Formula; Symmetry; Case; observed; Theory; Volume [Å³ per atom]
RbMgInCl6; P312, No. 149; -; -; r2SCAN+rVV10; 29.4
Al2NP; P3m1, No. 156; +1% equibiaxial strain in (0001); -; vdW-DF2; 16.1
ZrPt2Se4Te2; P3m1, No. 156; -; -; HSE06+D3(BJ); 21.9
PdAu2Sn4; R-3m, No. 166; -; -; HSE06; 23.0
In4Al3As2Sb5; R3m, No. 160; ε_[0001] = +2%, uniaxial; -; HSE06; 31.0
CaMnSi2O6; R-3, No. 148; -; CaMnSi2O6 (C2/c): volume = 11.48 Å³/atom (diffraction); PBEsol; 12.4
Ba6InGaO10; I-42m, No. 121; +3% equibiaxial strain in (001); -; r2SCAN; 18.3
PbSnSeS; Pmm2, No. 25; +1% equibiaxial strain in (100); -; PBEsol; 26.5